DFT results

crystal & symmetry & system & functional & remark & result & experimental value \\
\hline
Sc₃InAl₂N₆ (scandium indium aluminum nitride) & Pm, #6 & - & r2SCAN+rVV10 & - & computed widest gap near the Fermi level 1.470 eV; computed gap between filled and empty levels 1.470 eV & - \\
CeRu₄P₁₂ (cerium ruthenium phosphide) & Im3̄, #204 & - & B3LYP & - & computed widest gap near the Fermi level 1.333 eV; computed gap between filled and empty levels 1.333 eV & optical gap 0.2 eV (filled skutterudite, optical) \\
ScInAlN₃ (scandium indium aluminum nitride) & P2/m, #10 & neutral In vacancy (site 2 of 2), 48 atoms per supercell & HSE06 & doubtful: the moment doesn't fit the electron count, so bands are partly filled on this k-mesh & computed widest gap near the Fermi level 2.106 eV; computed gap between filled and empty levels 0.000 eV; net spin moment of the cell 1.5 μB; largest spin moment on one atom 0.197 μB & - \\
Cs₂Zn₃S₄ (cesium zinc sulfide) & Ibam, #72 & Al replacing Zn (site 2 of 2), 1 out of 12 & HSE06 & - & computed widest gap near the Fermi level 3.804 eV; computed gap between filled and empty levels 0.000 eV & - \\
ordered TiCl₁.₅I₁.₅ & Amm2, #38 & Sn replacing Ti, 1 out of 8 & HSE06+D3(BJ) & doubtful: the cells may differ in a second way, such as a distortion that only some of them made, so their differences needn't come from the stated change & computed widest gap near the Fermi level 1.204 eV; computed gap between filled and empty levels 1.204 eV; net spin moment of the cell 4 μB; largest spin moment on one atom 0.947 μB & - \\
HgRbSbSe₃ & P2₁/c, #14 & In replacing Hg, 1 out of 4 & BLYP & doubtful: the k-mesh, or the interpolation on it, may be too coarse & computed widest gap near the Fermi level 0.761 eV & undoped HgRbSbSe3 (P21/c): band gap 1.7 eV (powder, diffuse reflectance) \\
4H-SZn & - & Te replacing S (site 1 of 2), 1 out of 16 & DD-r2SCANH+SOC & - & computed widest gap near the Fermi level 3.238 eV; computed gap between filled and empty levels 3.238 eV & undoped SZn (4H, P63mc): band gap 3.85 eV \\
ordered Ta₁.₅Nb₀.₅O₅ & P1, #1 & neutral Ta vacancy (site 1 of 3), 28 atoms per supercell & optB86b-vdW & doubtful & computed widest gap near the Fermi level 1.154 eV & - \\
PbHgZn₂Te₄ (lead mercury zinc telluride) & Pmm2, #25 & neutral Pb self-interstitial, 32 atoms per supercell & PBEsol & - & computed widest gap near the Fermi level 0.506 eV; computed gap between filled and empty levels 0.506 eV & - \\
Mg₂CdZn₂Se₅ (magnesium cadmium zinc selenide) & P1, #1 & - & PBEsol & - & computed widest gap near the Fermi level 1.086 eV; computed gap between filled and empty levels 1.086 eV & - \\
HfVBr₆ (hafnium vanadium bromide) & P3̄1m, #162 & Se replacing Br, 1 out of 18 & r2SCAN+D3(BJ) & - & computed widest gap near the Fermi level 0.457 eV; computed gap between filled and empty levels 0.457 eV & - \\
cryolite-type F₆Na₃V & - & Zr replacing vanadium, 1 out of 4 & r2SCAN+D3(BJ) & - & computed widest gap near the Fermi level 4.531 eV; computed gap between filled and empty levels 0.000 eV & - \\